Calculated properties

With PET-OMAD-S (machine-learned potential), we obtain for rhombohedral Al7P3Bi2Sb2 (No. 160) a volume of 26 A^3/atom.
Measurements on CdS (F-43m) find a volume of 24.81 Å³/atom (diffraction). With N12, we obtain for rock-salt cadmium(II) sulfide a volume of 20 A^3/atom.
Calculations on tetragonal NaLaVO4 (No. 129) (-1.5% uniaxial deformation along [001]) with SevenNet-0 (machine-learned potential) (remark: not the ground state) yield a volume of 13 A^3/atom.
With r²SCAN+SOC, we obtain for TiHfCAs (P63mc) a volume of 15 A^3/atom.
With PET-MAD-S 1.6 (machine-learned potential), we obtain for Li5HF4 (R-3m) (+3% biaxial strain in the (0001) plane) a volume of 8 A^3/atom.
Calculations on PdPt2Bi2 (R-3m) (-2% biaxial strain in the (0001) plane) with OFR2 yield a volume of 21 A^3/atom.
With TM, we obtain for cubic RhAsSe (No. 198) a volume of 17 A^3/atom.
With GGA-PBEsol, we obtain for trigonal CrCdGaF6 (No. 149) a volume of 15 A^3/atom.
Calculations on rhombohedral ordered Sn0.25Si0.25Ge0.5 (No. 160) (biaxial ε_∥ = -1.5%, (0001) plane) with r²SCAN yield a volume of 24 A^3/atom.
With GGA-PBEsol, we obtain for triclinic ScAu4Zn (No. 2) a volume of 17 A^3/atom.
Calculations on monoclinic SrCuInSe3 (No. 11) with r²SCAN yield a volume of 25 A^3/atom.
Calculations on rhombohedral PdSnS2 (No. 166) with BLYP yield a volume of 21 A^3/atom.
With r²SCAN, we obtain for tetragonal ordered Cs1.5K0.5S (No. 115) a volume of 43 A^3/atom.
With r²SCAN, we obtain for tetragonal Y2Sc2Si2N (No. 139) a volume of 20 A^3/atom.
With HSE, we obtain for tetragonal AgCu2SbTe4 (No. 121) (P = 2 GPa) a volume of 29 A^3/atom.
With r²SCAN, we obtain for orthorhombic MgGaAsO (No. 29) a volume of 17 A^3/atom.